| Formula | Symmetry | experimental value | Method | Remark | Result |
|---|---|---|---|---|---|
| orthorhombic praseodymium scandium oxide (PrScO3) | Pnma | a = 5.78, b = 8.024, c = 5.607 Å (orthorhombic perovskite, Pnma setting, powder X-ray diffraction, on the paper's own axes) | DFT (PBE) | - | a-axis lattice constant 5.848 Å; cell length b 8.112 Å; c lattice constant 5.644 Å |
| triclinic Nb2Tl4S11 | P-1 | - | PBE+D3 | D3 may have made this false | a-axis lattice constant 8.099 Å; cell length b 8.854 Å; c lattice constant 13.208 Å; unit cell angle ∠(b, c) 71.01 degrees; interaxial angle β 89.36 degrees; unit-cell parameter γ 85.86 degrees |